compound  space group  case  lab value  method  remark  result
Rb2GaScO4  P2/m  on the lattice of K2GaScO4  -  hybrid DFT (HSE06)  -  calculated smallest direct gap 5.036 eV
RbKAuAs  P2$_{1}$/m  -2.25% biaxial strain in the (010) plane, other dimensions held  -  DFT (PBEsol)  -  calculated smallest direct gap 0.846 eV
AlNbO$_{4}$ (aluminum niobate)  P2/c  +2% biaxial strain in the (100) plane, other dimensions held  -  SCAN0  -  calculated smallest direct gap 5.828 eV
H$_{2}$SO$_{4}$ (sulfuric acid)  C2/c  at 1.5 GPa  -  HSE06+D3(BJ)  -  calculated smallest direct gap 9.000 eV
RhAsSe  P2$_{1}$3  -  -  GW (G₀W₀@r2SCAN)  -  calculated smallest direct gap 1.980 eV
TaNO  C2/m  -3% uniaxial strain along [001]  unstrained TaNO (C2/m): smallest direct gap 2.59 eV (powder, optical)  HISS+SOC  -  calculated smallest direct gap 4.230 eV
Hf2PtNiGe2  R3m  on the lattice of Ti2PtNiGe2  -  TPSS  -  calculated smallest direct gap 1.235 eV
ordered MgScMo$_{0.5}$W$_{0.5}$O$_{4}$  C2/m  -0.75% uniaxial strain along [010]  -  hybrid DFT (HSE06)  not the ground state  calculated smallest direct gap 1.980 eV; largest spin moment on one atom 1.718 μB; energy relative to the unstrained cell 0.452 meV/atom; uniaxial stress, positive in tension -1.674 GPa
Tl$_{2}$CdGeS$_{4}$  I$\bar{4}$2m  -  -  SCAN+rVV10  -  calculated smallest direct gap 1.117 eV
BSi$_{2}$As  I$\bar{4}$2d  -  -  r2SCAN0  -  calculated smallest direct gap 1.396 eV
half-Heusler ScPtSb  F-43m  -2% biaxial strain in the (110) plane  -  hybrid DFT (HSE06)  -  calculated smallest direct gap 1.352 eV
CsYCdBr$_{6}$  P312  -  -  r2SCAN+SOC  -  calculated smallest direct gap 3.856 eV